Simulation summary

GLLB-SC gives In2LiSbTe2 [I-4m2] ((110) biaxial strain, ε = +1.5%) a calculated band gap of 0.88 eV. HSE06 predicts that Al2CuLiTe4 [I-4] has a calculated band gap of 2.57 eV. HSE06 predicts that Rh3LuB2 [P6/mmm] has a calculated band gap of 0.00 eV. PBE0 gives Zn7CaO8 [P3m1] ((10-10) biaxial strain, ε = +2.25%) a calculated band gap of 3.37 eV. HSE06 predicts that A15 SnV3 [Pm-3n] (uniaxial strain ∥ [110]: -1%) has a calculated band gap of 0.00 eV. Experiment gives unstrained SnV3 (Pm-3n) a band gap of 0 eV (a metal, no gap). HSEsol gives Mg2ScTaO6 [R3] (+1.5% biaxial strain in the (0001) plane, other dimensions held) a calculated band gap of 5.95 eV. PBEsol gives K4H4TeSSe2 [Cm] a calculated band gap of 2.65 eV. PBEsol gives Hf2SiO [P6_3/mmc] a calculated band gap of 0.00 eV. r2SCAN gives MgAsSe2Br [C2/m] (fixed MgSbSe2Br cell) a calculated band gap of 1.16 eV. LDA gives TlAgI2 [I4/mcm] (under an applied pressure of 3 GPa) a calculated band gap of 1.09 eV. LDA gives trititanium aluminide [Pmmn] a calculated band gap of 0.00 eV. As measured, Ti3Al (P63/mmc) has a band gap of 0 eV (metallic, no gap). r2SCAN predicts that AgAuPdY [F222] (remark: doubtful: it relaxed to a cell whose proportions differ from the given one's by over 8%) has a calculated band gap of 0.00 eV. HSE06 gives ZrIn3 [I4/mmm] (-1.2% biaxial strain in the (001) plane) a calculated band gap of 0.00 eV. HSE06 gives ZnCuTi4 [P4/mmm] a calculated band gap of 0.00 eV. r2SCAN predicts that ordered Na0.5Li1.5BF5 [C2/m] ((001) biaxial strain, ε = +1%) has a calculated band gap of 8.22 eV. PBEsol+DMFT gives Zn3Cu2O5 [R3m] a calculated band gap of 2.62 eV. HSE06 predicts that molybdenum ((110) biaxial strain, ε = +0.8%) has a calculated band gap of 0.00 eV. Experimentally, unstrained Mo (Im-3m) has a band gap of 0 eV (a metal, no gap). TASK predicts that LaPbO2F [P2_1/m] has a calculated band gap of 4.26 eV. LDA predicts that Y3Al4Ge2 [P-62m] has a calculated band gap of 0.00 eV. r2SCAN predicts that Sn5Al3Pt4 [P-43m] has a calculated band gap of 0.00 eV. PBEsol predicts that Sn3As2Se6 [P-3] has a calculated band gap of 0.00 eV. MS-B86bl gives PbSi2Ge3 [P3m1] (fixed SnSi2Ge3 cell) (remark: doubtful: the cell isn't fully relaxed) a calculated band gap of 0.00 eV. HSE06 gives InAuIrHf [F-43m] a calculated band gap of 0.00 eV. HSE03 gives Ta2CuPdAl2 [C2/m] a calculated band gap of 0.00 eV.